Calculations on CsCl-type ruthenium aluminide with GGA-PBEsol yield a unit cell dimension a of 2.975 Å. When it is measured, a = 2.992 Å (diffraction).
With GGA-PBEsol, we obtain for the point defect Ni(Co) in Co₂Si₂Zr in I4/mmm (1/10 substitution) a unit cell dimension a of 3.703 Å, a unit-cell parameter c of 9.609 Å, an average nearest-neighbor distance at the 4-coordinate dopant site of 2.243 Å and a relative change in mean atomic volume of 0.161 %.
With GGA-PBEsol, we obtain for the point defect Te(P) (site 4 of 6) in ordered AlP₀.₇₅As₀.₂₅ in R3m (doped with 5.56% tellurium) a unit cell dimension a of 3.914 Å, a unit-cell parameter c of 77.10 Å, an average nearest-neighbor distance at the 4-coordinate dopant site of 2.682 Å and a relative change in mean atomic volume of 1.187 %.
With GGA-PBE, we obtain for F substituting for O (next to 1 Mg and 3 Zn) in MgZnO2 in P3m1 (5.56% F) a unit cell dimension a of 3.315 Å, a unit-cell parameter c of 5.249 Å, an average nearest-neighbor distance at the 4-coordinate dopant site of 2.208 Å and a relative change in mean atomic volume of 2.002 %.
Calculations on PtTe in R3̄m with PBE+D3(BJ) yield a unit cell dimension a of 3.969 Å and a unit-cell parameter c of 19.66 Å. Experiment gives it a = 3.963, c = 19.98 Å (diffraction).
Calculations on Ni₂B (dinickel boride) in I4/mcm with GGA-PBE yield a unit cell dimension a of 4.974 Å, a unit-cell parameter c of 4.266 Å, a theoretical density of 8.066 g/cc, a nearest-neighbor distance averaged over all atoms of 2.133 Å and a shortest nearest-neighbor distance of 2.133 Å. Experiment gives it a = 4.98, c = 4.24 Å (CuAl2 type (C16)) and a density of 7.9 g/cm³ (298 K).
Calculations on CrGe₂MoTe₆ in R3 with PBE+D3(BJ) yield a unit cell dimension a of 6.895 Å, a unit-cell parameter c of 19.12 Å, a theoretical density of 6.699 g/cc, a nearest-neighbor distance averaged over all atoms of 2.602 Å and an average spacing between neighboring layers of 6.375 Å.
With LDA, we obtain for A15 IrV₃ a unit cell dimension a of 4.698 Å. Experiment gives IrV3 (Pm-3n) a = 4.788 Å (experimental value quoted from ICSD 104591).
With GGA-PBEsol, we obtain for CdZnS2 in P3m1 a unit cell dimension a of 3.932 Å and a unit-cell parameter c of 19.56 Å.
Calculations on YNi₂B₂C (yttrium nickel borocarbide) in I4/mmm with GGA-PBEsol yield a unit cell dimension a of 3.507 Å and a unit-cell parameter c of 10.30 Å. Experiment gives YNi2B2C (I4/mmm) a = 3.529, c = 10.538 Å (300 K).
With GGA-PBEsol, we obtain for the point defect Pd(Co) (site 3 of 4) in Co₄Fe₃ in I4mm (doped with 25% palladium) a unit cell dimension a of 2.764 Å, a unit-cell parameter c of 21.12 Å, an average nearest-neighbor distance at the 8-coordinate dopant site of 2.620 Å and a relative change in mean atomic volume of 6.325 %.
Calculations on ordered Hg₀.₈Zn₀.₂Se in R3m with GGA-PBE yield a unit cell dimension a of 4.350 Å, a unit-cell parameter c of 53.51 Å, a theoretical density of 7.172 g/cc, a nearest-neighbor distance averaged over all atoms of 2.640 Å and a shortest nearest-neighbor distance of 2.480 Å.
Calculations on the point defect Ga(Mg) in perovskite potassium magnesium fluoride in Pm3̄m (1/8 substitution) with GGA-PBEsol yield a unit cell dimension a of 4.020 Å, an average nearest-neighbor distance at the 6-coordinate dopant site of 2.086 Å and a relative change in mean atomic volume of 2.682 %.
With GGA-PBEsol, we obtain for TiSiO4 in Cmmm a unit cell dimension a of 6.252 Å, a unit-cell edge length b of 6.307 Å, a unit-cell parameter c of 2.793 Å, a theoretical density of 4.220 g/cc, a nearest-neighbor distance averaged over all atoms of 1.831 Å and a shortest nearest-neighbor distance of 1.814 Å.
With GGA-PBEsol, we obtain for eta2-AlCu a unit cell dimension a of 11.96 Å, a unit-cell edge length b of 4.056 Å, a unit-cell parameter c of 6.833 Å, a theoretical density of 5.524 g/cc, a nearest-neighbor distance averaged over all atoms of 2.444 Å and an interaxial angle β in the conventional cell of 124.8 deg. In experiments on it, the density is 5.31 g/cm³ (η).
With PBE+D3(BJ), we obtain for the point defect Hg(Ga) (site 1 of 4) in ordered GaSe₀.₇₅S₀.₂₅ in P3m1 (1/16 substitution) a unit cell dimension a of 3.767 Å, a unit-cell parameter c of 15.46 Å, an average nearest-neighbor distance at the 4-coordinate dopant site of 2.615 Å and a relative change in mean atomic volume of -0.312 %.
Calculations on the point defect Sb(Si) in β-silicon nitride (1/12 substitution) with GGA-PBE yield a unit cell dimension a of 7.791 Å, a unit-cell parameter c of 2.986 Å, an average nearest-neighbor distance at the 4-coordinate dopant site of 2.051 Å and a relative change in mean atomic volume of 4.598 %.
With GGA-PBEsol, we obtain for ordered Ga₀.₆Al₀.₄Sb in Cm a unit cell dimension a of 7.516 Å, a unit-cell edge length b of 4.342 Å and a unit-cell parameter c of 17.86 Å.
With rVV10, we obtain for graphite (carbon) in P6₃/mmc a unit cell dimension a of 2.471 Å and a unit-cell parameter c of 6.703 Å. In experiments on it, a = 2.461, c = 6.703 Å (graphite).
With GGA-PBEsol, we obtain for the point defect Sn(Al) (next to 6 Al and 6 Ti) in AlCNbTi in P6̄m2 (doped with 25% tin) a unit cell dimension a of 3.076 Å, a unit-cell parameter c of 13.80 Å, an average nearest-neighbor distance at the 12-coordinate dopant site of 2.994 Å and a relative change in mean atomic volume of 1.649 %.
With rev-vdW-DF2, we obtain for BiFeSbTe₄ in R3m a unit cell dimension a of 4.220 Å, a unit-cell parameter c of 40.62 Å, a theoretical density of 7.135 g/cc, a nearest-neighbor distance averaged over all atoms of 2.934 Å and an average spacing between neighboring layers of 13.54 Å.
Calculations on Nb substituting for Ti in Heusler TiFe2Sn in Fm-3m (12.5% Nb) with GGA-PBEsol yield a unit cell dimension a of 5.972 Å, an average nearest-neighbor distance at the 8-coordinate dopant site of 2.586 Å and a relative change in mean atomic volume of 0.700 %.
With r²SCAN, we obtain for the point defect S(N) in CNTi₂ in Pmmn (1/8 substitution) a unit cell dimension a of 3.060 Å, a unit-cell edge length b of 4.316 Å, a unit-cell parameter c of 6.148 Å, an average nearest-neighbor distance at the 6-coordinate dopant site of 2.323 Å and a relative change in mean atomic volume of 3.629 %.
With GGA-PBEsol, we obtain for trigonal yttrium oxyfluoride a unit cell dimension a of 3.773 Å, a unit-cell parameter c of 18.81 Å, a theoretical density of 5.322 g/cc, a nearest-neighbor distance averaged over all atoms of 2.304 Å and a shortest nearest-neighbor distance of 2.248 Å. As measured, it has a = 3.82, c = 18.97 Å and a density of 5.23 g/cm³ (rhombohedral, powder, X-ray density, X-ray diffraction).
With r²SCAN, we obtain for ordered Ta₀.₂₅Nb₀.₇₅As₀.₂₅P₀.₇₅ in Cm a unit cell dimension a of 11.99 Å, a unit-cell edge length b of 3.355 Å and a unit-cell parameter c of 6.755 Å.
Calculations on the point defect Te(As) (next to 4 In) in AlAs₂In₅P₄ in P3m1 (1/8 substitution) with r²SCAN yield a unit cell dimension a of 4.190 Å, a unit-cell parameter c of 20.60 Å, an average nearest-neighbor distance at the 4-coordinate dopant site of 2.856 Å and a relative change in mean atomic volume of 1.648 %.
With rVV10, we obtain for Sn substituting for Sb (site 1 of 2) in PbSb4Te7 in P-3m1 (25% Sn) a unit cell dimension a of 4.414 Å, a unit-cell parameter c of 24.26 Å, an average nearest-neighbor distance at the 6-coordinate dopant site of 3.171 Å and a relative change in mean atomic volume of -0.687 %.
With GGA-PBE, we obtain for wurtzite BP in P63mc a unit cell dimension a of 3.198 Å and a unit-cell parameter c of 5.304 Å.
With GGA-PBE, we obtain for In₂S₃ (indium sulfide) in R3̄c a unit cell dimension a of 6.650 Å and a unit-cell parameter c of 17.86 Å. As measured, In2S3 (R-3c) has a = 6.561, c = 17.57 Å (diffraction).
With GGA-PBE, we obtain for As substituting for Ge (next to 1 Si and 3 Sn) in Si5Ge3Sn2 in R3m (11.1% As) a unit cell dimension a of 4.094 Å, a unit-cell parameter c of 50.20 Å, an average nearest-neighbor distance at the 4-coordinate dopant site of 2.594 Å and a relative change in mean atomic volume of 0.219 %.
With GGA-PBE, we obtain for As₂Ge₂O in Cmc2₁ a unit cell dimension a of 10.73 Å, a unit-cell edge length b of 6.697 Å, a unit-cell parameter c of 6.353 Å, a theoretical density of 4.524 g/cc, a nearest-neighbor distance averaged over all atoms of 2.093 Å and a mean nearest-neighbour (NN) separation for germanium of 1.835 Å.
Calculations on a (110) slab of FeNi (slab thickness of about 10 Å) with GGA-PBEsol yield a unit cell dimension a of 3.489 Å, a unit-cell edge length b of 3.534 Å, a nearest-neighbor distance averaged over all atoms of 2.446 Å and an out-of-plane distance between the outermost atoms of 8.716 Å.